Computed values

| crystal | space group | system | method | remark | result | experimental value |
|---|---|---|---|---|---|---|
| Hf$_{3}$Ge$_{2}$ | P4/mbm, No. 127 | vanadium atom occupying a Hf lattice site (6-fold site), substituted fraction x = 1/18 | GGA-PBEsol | - | electronic DOS in a window of about ±0.4 eV centered on the Fermi energy 0.615 states/eV per atom | - |
| SnNb$_{3}$Se$_{5}$S$_{3}$ | - | 2D slab | WC | - | electronic DOS in a window of about ±0.4 eV centered on the Fermi energy 0.485 states/eV per atom | - |
| trimagnesium diantimonide | P$\bar{3}$m1, No. 164 | neutral missing Sb atom ($\mathrm{v_{Sb}}$), biaxially strained by -1.5% in the (0001) plane, supercell of 45 atoms, magnesium-rich | LAK | doubtful: it includes the strain energy of another functional's geometry | formation energy E$_{f}$ 1.3 eV | - |
| layered MnLi$_{2}$O$_{3}$ | C2/m, No. 12 | neutral missing O atom ($\mathrm{v_{O}}$) (site 2 of 2), 36 atoms/cell | r2SCANh | - | theoretical largest E$_{g}$ near the Fermi energy 2.808 eV; theoretical gap between the highest occupied and lowest unoccupied levels 2.808 eV; total spin moment per cell 0.000 Bohr magnetons; largest local magnetic moment (spin contribution) 3.028 Bohr magnetons | undoped MnLi2O3 (C2/m): optical gap = 2.03 eV (roughly, at an unstated temperature, from the optical absorption edge) |
| ordered In$_{0.5}$Ga$_{0.5}$P$_{0.5}$Sb$_{0.5}$ (11$\bar{2}$0) | R3m, No. 160 | 6.4 Å thick film | GGA-PBE | - | electron affinity 4.6 eV | - |
| Al$_{2}$NiPt (100) | P2$_{1}$, No. 4 | 4.7 Å thick film | r²SCAN | - | electron work function 4.7 eV | - |
| Pb2LaNbS3O3 | Pmm2 | - | GGA-PBEsol | - | average distance from S to the nearest atom 2.593 angstrom | - |
| AlCuRhNi | Pmm2, No. 25 | - | GGA-PBEsol | - | a 2.663 angstrom; lattice parameter b 3.577 angstrom; c-axis lattice parameter 5.133 angstrom; density ρ 8.563 g cm⁻³; average nearest-neighbour interatomic distance 2.526 angstrom; closest atom–atom distance 2.514 angstrom | - |
| Zr3N4 | I41/amd | neutral Zr vacancy (6-fold site), 28-atom cell | GGA-PBE | - | mean outward displacement of first-shell atoms from the defect site 0.226 angstrom; largest displacement of a host atom 0.239 angstrom | - |
| ThCr2Si2-type Co$_{2}$SrP$_{2}$ (101) | I4/mmm, No. 139 | 3.5 Å thick film | GGA-PBEsol | - | average nearest-neighbour interatomic distance 2.315 angstrom; film thickness (nucleus to nucleus) 2.404 angstrom; closest atom–atom distance 2.128 angstrom | - |
| FeLiSSe (11$\bar{2}$0) | P3m1, No. 156 | 3.5 Å thick film | PET-OMat-S (machine-learned potential) | - | specific surface energy 0.1 J m-2 | - |
| ordered GaP$_{0.4}$As$_{0.6}$ | Cm, No. 8 | neutral As on the P site ($\mathrm{As_{P}}$), vs. pure elements, 30 atoms/cell | GGA-PBEsol | - | formation energy E$_{f}$ 0.2 eV | - |
| CoRuSi$_{2}$ | - | thin film exposing the (100) face, ~9 Å thick, outermost Ru replaced by Pd | GGA-PBE | - | electron work function 4.6 eV | - |
| ordered Mg$_{0.875}$Zn$_{0.125}$S$_{0.75}$Se$_{0.125}$Te$_{0.125}$ | Cm, No. 8 | - | GGA-PBE | - | formation energy -1.2 eV atom⁻¹ | - |
| Mo$_{3}$TiN$_{4}$ | P$\bar{6}$m2, No. 187 | neutral missing Ti atom ($\mathrm{v_{Ti}}$), +1.5% biaxial (0001) strain, 32-atom supercell, elemental reference states | GGA-PBE | - | formation energy E$_{f}$ 3.0 eV | - |
| ordered Ga$_{0.4}$Al$_{0.6}$P | Imm2, No. 44 | neutral P on the Ga site ($\mathrm{P_{Ga}}$), vs. pure elements, 30 atoms/cell | GGA-PBE | doubtful: it includes the strain energy of another functional's geometry | formation energy E$_{f}$ 2.6 eV | - |
| α-AlF3 | R-3c | - | GGA-PBE | - | C44 60.50 GPa; max. Γ phonon freq. (computed cell) 683.0 cm⁻¹; Poisson's ratio (Voigt–Reuss–Hill average) -0.013; isotropic aggregate V$_{P}$ 6.179 km s⁻¹; v$_{t}$ (polycrystal) 4.398 km s⁻¹; Debye temperature derived from elastic moduli 623.3 K | - |
| MoWO6 | P4mm | - | PBE0@PBE | - | theoretical energy band gap 2.4 eV | - |
| GaW$_{4}$S$_{8}$ (001) | F$\bar{4}$3m, No. 216 | 4.9 Å thick film | GGA-PBEsol | - | electron work function 4.4 eV | - |
| Al$_{4}$CuRu | R$\bar{3}$m, No. 166 | Zn atom occupying an Al lattice site ($\mathrm{Zn_{Al}}$) (10-fold site), 25% Zn substitution | GGA-PBE | - | electronic DOS in a window of about ±0.4 eV centered on the Fermi energy 0.444 states/eV per atom | - |
| scheelite-type yttrium orthoarsenate | - | Ca atom occupying an Y lattice site ($\mathrm{Ca_{Y}}$), substituted fraction x = 1/4 | WC | - | total spin moment per cell 0.997 Bohr magnetons; largest local magnetic moment (spin contribution) 0.054 Bohr magnetons | - |
| CuAgO$_{2}$ | C2/m, No. 12 | - | SevenNet-l3i5 (machine-learned potential) | - | volume 13 Å^3/atom | CuAgO2 (R-3m): volume = 12.39 Å³/atom (diffraction) |
| TiZrHfN$_{3}$ (010) | Imm2, No. 44 | 8.9 Å thick film | r²SCAN | - | electron work function 2.1 eV | - |
| B3 zinc monoxide (110) | - | 6.5 Å thick film | HSE06@PBE | - | theoretical energy band gap 3.0 eV | bulk ZnO (zinc blende, F-43m): band gap = 3.27 eV |